Computed values

formula & space group & case & experiment & method & result \\
\hline
Cd$_2$SnS$_3$ & P-3m1 & - & - & r2SCAN meta-GGA & energy of formation -0.60 eV/atom \\
C$_{14}$H$_{16}$Cu$_2$N$_8$S$_4$ & P-1 & at 1 GPa & C14H16Cu2N8S4 (P-1) at ambient pressure: volume 11.05 Å³/atom (100 K, diffraction) & r2SCAN+rVV10 & volume 10.1 Å³/atom \\
Sc$_2$Si$_4$O$_{11}$ & P-1 & at 6 GPa & - & r2SCAN+rVV10 & mean electron mass 1.09 m_e \\
CoNi$_3$Si$_8$ & Cmmm & +0.75% biaxial strain in the (010) plane & - & r2SCAN meta-GGA & lattice constant a 7.615 Å; lattice constant b 10.61 Å; lattice constant c 3.810 Å; density 4.961 g/cm³; mean distance to the nearest neighbour 2.303 Å; shortest distance from Co to its first shell of neighbours 2.290 Å \\